Computed values

crystal, space group, case, method, remark, result, experiment
Mn1 Ni1 O2, "Cmmm, no. 65", -, N12, -, magnetic moment 1.07 μB/atom, -
Ba3 Bi2 Fe1 O9, "P-3m1, no. 164", under 3 GPa, PBEsol+DMFT, -, calculated band gap 0.00 eV, -
Ti3Zr3Au2, R32, on the lattice of Ti3Nb3Au2, DFT-r2SCAN, -, mean distance to the nearest neighbour 2.643 Å; mean distance from the Zr site to its 14 nearest neighbours 2.999 Å, -
O5 S1 W2, "P4mm, no. 99", -, DFT-PBEsol, doubtful, electron effective mass 0.27 m_e, -
VHfS3Se, P3m1, -, r2SCAN+D3(BJ), -, volume 20.8 Å³/atom, -
Sn3Si4C3, R3m, +3% biaxial strain in the (0001) plane, DFT-r2SCAN, -, volume 18.8 Å³/atom, -
As1 In5 P3 Sb1, "Cm, no. 8", -, DFT-PBEsol, -, elastic Debye temperature 255.4 K, -
La8AgAuAl2, I4/mmm, -, DFT-HSE06, -, volume 30.8 Å³/atom, -
Au2 K1 Rb1 S1 Se1, "Amm2, no. 38", -, DFT-HSE06, -, calculated smallest direct gap 3.103 eV, -
In4 P3 Sb1, "Pmm2, no. 25", -, mBEEF, doubtful: it includes the strain energy of another functional's geometry, formation energy -0.25 eV/atom, -
Ba2TlNbO6, I4/m, -, DFT-r2SCAN, doubtful, hole mass (harmonic mean over directions) 0.753 m_e, -
Sr2WO5, C2/c, -1.2% biaxial strain in the (001) plane, PET-OMAD-S (machine-learned potential), -, volume 14.2 Å³/atom, -
Mg1 Pb1 Sr2 Te4, "P2/m, no. 10", -, DFT-HSE06, -, calculated smallest direct gap 2.596 eV, -
Hg3ZnS2Te2, Pmm2, -2.4% biaxial strain in the (001) plane, r2SCAN+D3(BJ), -, volume 27.8 Å³/atom, -
Ag1 Au1 Sr1, "P-6m2, no. 187", -, optB88-vdW, -, volume 26.3 Å³/atom, -
Ag1 Cu2 Ir1, "P4/mmm, no. 123", under 5 GPa, HISS, -, calculated band gap 0.00 eV, -
L21 VCo2Al, -, -, DFT-PBEsol, -, magnetic moment 0.50 μB/atom, "saturation moment per atom = 0.412 μB (L2_1/B2, partial B2 disorder)"
Hg1 Mg2 Se8 Zn5, "P3m1, no. 156", +1.5% uniaxial strain parallel to [11-20], DFT-PBEsol, -, lowest optical phonon at the zone centre (negative if imaginary) 15.90 cm⁻¹, -
In1 Zr3, "P6_3/mmc, no. 194", -, AM05, -, volume 21.7 Å³/atom, In1 Zr3 (Pm-3m): volume = 22.18 Å³/atom (diffraction)
Ag1 K1 Po1, "P4/nmm, no. 129", -, DFT (LDA), without LO-TO splitting, highest zone-center phonon 132 cm-1, -
Al1 In2 N4 Sc1, "Cmmm, no. 65", -, DFT-PBEsol, -, shear modulus (Hill average) 116.8 GPa; Young's modulus (Hill average) 293.8 GPa; Poisson's ratio (Hill average) 0.258; longitudinal speed of sound in a polycrystal 7.361 km/s; transverse speed of sound in a polycrystal 4.207 km/s, -
Bi2 O4 Sr1, "C2/m, no. 12", -2% uniaxial strain parallel to [001], rVV10, -, lowest optical phonon at the zone centre (negative if imaginary) 38.01 cm⁻¹, -
Sr3V2O8, R-3m, -3% biaxial strain in the (10-10) plane, PET-MAD-S 1.6 (machine-learned potential), -, "energy relative to the unstrained cell 15.97 meV/atom; mean in-plane stress, positive in tension -6.222 GPa", -
AlInN2, Pmc21, -, DFT-PBEsol, -, shear modulus (Hill average) 79.69 GPa; Young's modulus (Hill average) 206.1 GPa; Poisson's ratio (Hill average) 0.293; Vickers hardness (empirical estimate) 12.03 GPa; longitudinal speed of sound in a polycrystal 7.017 km/s, -